[HSE12s+SOC] hafnium nickel germanide (HfNi6Ge6) (#191), -1.5% biaxial strain in the (0001) plane: density of states within about 0.4 eV of the Fermi level = 0.403 states/eV per atom
[DFT-HSE06] intermetallic Ti2TaNbCo12 (#123), +1.6% uniaxial strain along [100]: density of states within about 0.4 eV of the Fermi level = 0.279 states/eV per atom
[DFT-PBEsol] C14 TiCr2 (P63/mmc), -3% biaxial strain in the (0001) plane: density of states within about 0.4 eV of the Fermi level = 0.804 states/eV per atom, energy relative to the unstrained cell = 24.95 meV/atom, mean in-plane stress, positive in tension = -9.810 GPa
[DFT-PBEsol] intermetallic Sc10MnRu (#2) (remark: doubtful: the average over energy may be far from the value at the Fermi level itself, and can even change the other way): density of states within about 0.4 eV of the Fermi level = 1.353 states/eV per atom
[TM] lutetium titanium oxide (Lu3TiO) (#221): density of states within about 0.4 eV of the Fermi level = 1.068 states/eV per atom, spin polarisation near the Fermi level = 2.39 %, largest spin moment on one atom = 0.966 μB
[DFT-r2SCAN] ruthenium nickel germanide (Ru5Ni2Ge4) (#156), on the lattice of Co5Ni2Ge4: density of states within about 0.4 eV of the Fermi level = 0.606 states/eV per atom
[HISS] intermetallic Fe2Ni2OsIr7 (#35): density of states within about 0.4 eV of the Fermi level = 0.436 states/eV per atom, spin polarisation near the Fermi level = -0.64 %, largest spin moment on one atom = 3.676 μB
[mBEEF] BFN (#123), P4/mmm order with 33% unlike pairs: density of states within about 0.4 eV of the Fermi level = 0.141 states/eV per atom, spin polarisation near the Fermi level = -55.57 %, largest spin moment on one atom = 4.032 μB
[DFT-PBEsol] Hg5Al2 (C2/c): density of states within about 0.4 eV of the Fermi level = 0.343 states/eV per atom
[TM] intermetallic CoAuCu4Sn6 (#164), at 5 GPa: density of states within about 0.4 eV of the Fermi level = 0.403 states/eV per atom
[DFT-PBEsol] Ti2Rh2Co2ZnAl (#47): density of states within about 0.4 eV of the Fermi level = 0.590 states/eV per atom, energy relative to the P-4m2 order = 4.034 meV/atom
[DFT (LDA)] Nb4TeS7 (#156), +3.38% shear strain between [11-20] and [0001]: density of states within about 0.4 eV of the Fermi level = 0.549 states/eV per atom
[r2SCAN+SOC] LaIn2 (Cmmm), on the lattice of CeIn2: density of states within about 0.4 eV of the Fermi level = 0.581 states/eV per atom
[vdW-DF-cx] SiSbTe3 (#8), Cm order with 63% unlike pairs: density of states within about 0.4 eV of the Fermi level = 0.363 states/eV per atom
[AM05] Ag2SbGaTe4 (Fmm2): density of states within about 0.4 eV of the Fermi level = 0.188 states/eV per atom
[v2-sregTM] CdI2-type ferrous bromide, spins up-up-down: density of states within about 0.4 eV of the Fermi level = 0.879 states/eV per atom, spin polarisation near the Fermi level = -29.87 %, largest spin moment on one atom = 3.501 μB; vs experiment: FeBr2 (P-3m1): ordered moment = 3.9 μB (for Fe)
[DFT-PBEsol] vanadium nickel cobalt silicide (V3NiCo4Si4) (#6): density of states within about 0.4 eV of the Fermi level = 0.933 states/eV per atom, spin polarisation near the Fermi level = 3.41 %, largest spin moment on one atom = 0.583 μB
[DFT-PBEsol] La3Mn2O7 (I4/mmm): density of states within about 0.4 eV of the Fermi level = 0.315 states/eV per atom, spin polarisation near the Fermi level = -34.97 %
[DFT-PBEsol] tantalum tungsten boride (TaWB) (#127): density of states within about 0.4 eV of the Fermi level = 0.415 states/eV per atom, shear modulus (Hill average) = 181.3 GPa, Young's modulus (Hill average) = 451.9 GPa, elastic constant C11 = 553.8 GPa, elastic constant C12 = 134.8 GPa, elastic constant C13 = 200.4 GPa
[DFT-PBEsol] Bi3RuMn2O9 (C2/m): density of states within about 0.4 eV of the Fermi level = 0.381 states/eV per atom, spin polarisation near the Fermi level = -5.40 %, largest spin moment on one atom = 3.483 μB
[DFT-PBEsol] intermetallic CoIn2 (#70), +1.5% uniaxial strain along [001], other dimensions held: density of states within about 0.4 eV of the Fermi level = 0.967 states/eV per atom, energy relative to the unstrained cell = 2.308 meV/atom, uniaxial stress, positive in tension = 2.706 GPa
[DFT-PBEsol] Mg2GdNi9 (R-3m): density of states within about 0.4 eV of the Fermi level = 1.071 states/eV per atom, largest spin moment on one atom = 6.808 μB
[N12-SX] Al3B5Sb5As3 (P3m1): density of states within about 0.4 eV of the Fermi level = 0.100 states/eV per atom
[DFT (LDA)] Ag5Te2Se (#15), +2.4% biaxial strain in the (001) plane, other dimensions held (remark: doubtful: the average over energy may be far from the value at the Fermi level itself, and can even change the other way): density of states within about 0.4 eV of the Fermi level = 0.406 states/eV per atom
[revTPSS] intermetallic MoAl12 (#204): density of states within about 0.4 eV of the Fermi level = 0.340 states/eV per atom
[HSE12+SOC] intermetallic La12Sn3Al (#123): density of states within about 0.4 eV of the Fermi level = 0.945 states/eV per atom
[HISS] MgPt2 (Pnma): density of states within about 0.4 eV of the Fermi level = 0.302 states/eV per atom
[r2SCAN+rVV10] Ta2Re2STe7 (#156): density of states within about 0.4 eV of the Fermi level = 0.487 states/eV per atom, spin polarisation near the Fermi level = 13.93 %, largest spin moment on one atom = 0.805 μB
[DFT-r2SCAN] silver bismuth selenide (Ag3BiSe4) (#7): density of states within about 0.4 eV of the Fermi level = 0.590 states/eV per atom, energy relative to the I-42m order = 29.33 meV/atom
[LDA (VWN)] ZrTa2Fe3 (P4/mmm), spins ferromagnetic: density of states within about 0.4 eV of the Fermi level = 0.931 states/eV per atom, spin polarisation near the Fermi level = 33.95 %, largest spin moment on one atom = 0.738 μB
[DFT-PBEsol] lead vanadium germanide (PbV5Ge6) (#21), on the lattice of PbSi5Ge6: density of states within about 0.4 eV of the Fermi level = 1.141 states/eV per atom, spin polarisation near the Fermi level = 30.49 %, largest spin moment on one atom = 1.907 μB
[WC] Ca3Mn2N4 (C2/m), spins alternating (010) planes: density of states within about 0.4 eV of the Fermi level = 0.489 states/eV per atom, largest spin moment on one atom = 0.993 μB